Crystal	Symmetry	Case	Theory	Remark	Result	measured
Sn₃Hf₄	P6/mmm, hexagonal	-	DFT (PBE)	-	DOS near EF (about ±0.4 eV) 0.610 states/eV per atom	-
AgAu	R3̄m, rhombohedral	-	DFT (PBE)	-	DOS near EF (about ±0.4 eV) 0.283 states/eV per atom	-
WV6N7	R-3	neutral N vacancy (next to 6 V), 28-atom cell	r2SCAN meta-GGA	-	DOS near EF (about ±0.4 eV) 0.424 states/eV per atom	-
Al₂Nb₃HfC₂	P3m1, trigonal	neutral Vac_Al (next to 6 Al and 6 Nb), periodic cell with 32 atoms	r2SCAN meta-GGA	-	DOS near EF (about ±0.4 eV) 0.372 states/eV per atom	-
α-molybdenum diboride	P6/mmm, hexagonal	-	RPBE	-	DOS near EF (about ±0.4 eV) 0.481 states/eV per atom	-
Ni₃Sc	Pm3̄m, cubic	Co_Ni, Co doping level: 4.17%	DFT (PBEsol)	-	DOS near EF (about ±0.4 eV) 0.950 states/eV per atom; degree of spin polarisation around EF -25.36 %; net spin magnetization integrated over the cell 4.177 Bohr magnetons; largest on-site spin moment 1.098 Bohr magnetons	-
GeSi2C2Sn	P3m1	-	DFT (PBE)	-	DOS near EF (about ±0.4 eV) 0.133 states/eV per atom	-
TiHfCN	R3m	neutral H interstitial, 28-atom cell	DFT (PBE)	-	DOS near EF (about ±0.4 eV) 0.295 states/eV per atom	-
rock-salt indium nitride	-	neutral Vac_In, periodic cell with 32 atoms	DFT (PBE)	doubtful	DOS near EF (about ±0.4 eV) 0.375 states/eV per atom	-
Hf3ZrSe3STe4	Cm	-	DFT-LDA	-	DOS near EF (about ±0.4 eV) 0.235 states/eV per atom	-
PdPtGe₂ (100)	Pmn2₁, orthorhombic	5.5 Å thick film	DFT (PBE)	-	DOS near EF (about ±0.4 eV) 0.475 states/eV per atom	-
Al₁₂NbTa₂Ti	Pmmm, orthorhombic	neutral Ta_Al (site 6 of 6), periodic cell with 32 atoms	AM05	doubtful: the average over energy may be far from the value at the Fermi level itself, and can even change the other way	DOS near EF (about ±0.4 eV) 0.296 states/eV per atom	-
Al₆Mn	Cmcm, orthorhombic	Co_Mn, 1 in every 4 substituted	SCAN	-	DOS near EF (about ±0.4 eV) 0.294 states/eV per atom	-
rock-salt titanium nitride	Fm3̄m, cubic	-	DFT-LDA	-	DOS near EF (about ±0.4 eV) 0.417 states/eV per atom	-
Co3NiSi8	Pm-3m	-	DFT (PBEsol)	-	DOS near EF (about ±0.4 eV) 0.267 states/eV per atom	-
Ag₃CuNi₂	Amm2, orthorhombic	-	r2SCAN+rVV10	doubtful	DOS near EF (about ±0.4 eV) 0.712 states/eV per atom	-
RuIr3O8	Cmmm	Bi substituting for Ir (site 2 of 2), 1 in 6	SCAN	-	DOS near EF (about ±0.4 eV) 0.473 states/eV per atom	-
ZrMoN2	P-6m2	-	DFT-LDA	-	DOS near EF (about ±0.4 eV) 0.417 states/eV per atom	-
TaNbTe4Se4	P2	-	DFT (PBE)	-	DOS near EF (about ±0.4 eV) 0.307 states/eV per atom	-
NiPdPt4Ge3	Pm	-	DFT (PBE)	-	DOS near EF (about ±0.4 eV) 0.288 states/eV per atom	-
Be2Cu	Fd-3m	-	DFT (PBEsol)	-	DOS near EF (about ±0.4 eV) 0.163 states/eV per atom	-
Ga₄AsSb₃	R3m, rhombohedral	Si_As, 1 in every 4 substituted	DFT (PBE)	doubtful	DOS near EF (about ±0.4 eV) 0.123 states/eV per atom	-
Cu2Sb-type manganese aluminum germanide	P4/nmm, tetragonal	-	WC	-	DOS near EF (about ±0.4 eV) 0.492 states/eV per atom; degree of spin polarisation around EF -38.30 %; largest on-site spin moment 1.743 Bohr magnetons	ordered moment 1.4 μB (powder, for Mn, neutron diffraction)
Si₅C₂Ge₃	Cm, monoclinic	-	GFN1-xTB (tight binding)	-	DOS near EF (about ±0.4 eV) 0.058 states/eV per atom	-
Mo₂NbCN₂	P3m1, trigonal	-	r2SCAN meta-GGA	-	DOS near EF (about ±0.4 eV) 0.285 states/eV per atom	-
Ru₅NbTi₄	P4/m, tetragonal	Ta_Ti, 1 in every 12 substituted	DFT (PBEsol)	-	DOS near EF (about ±0.4 eV) 0.503 states/eV per atom	-
Nb₃CN₂	P6̄m2, hexagonal	Sb_Nb (next to 6 N), 1 in every 12 substituted	WC	-	DOS near EF (about ±0.4 eV) 0.384 states/eV per atom	-
CaCuO2	P4/mmm	neutral O vacancy, 32-atom cell	DFT (PBE)	-	DOS near EF (about ±0.4 eV) 0.170 states/eV per atom	-
Nb₂TiZrHf₂N₆	C2, monoclinic	-	DFT (PBEsol)	-	DOS near EF (about ±0.4 eV) 0.355 states/eV per atom; ΔH_mix relative to HfTiNbN₃ (Imm2) and HfZrNbN₃ (Imm2) 3.690 meV per atom	-
Ge₂Si₄C	Cm, monoclinic	Ga_Ge (next to 2 Ge and 2 Si), Ga doping level: 8.33%	DFT-LDA	-	DOS near EF (about ±0.4 eV) 0.083 states/eV per atom	-
Al₅Ni₂	I4/mmm, tetragonal	Zn_Al (4-fold site), Zn doping level: 20%	r2SCAN meta-GGA	-	DOS near EF (about ±0.4 eV) 0.361 states/eV per atom	-
InCuAuLi	F4̄3m, cubic	neutral Cu_Li, periodic cell with 32 atoms	DFT (PBEsol)	-	DOS near EF (about ±0.4 eV) 0.274 states/eV per atom	-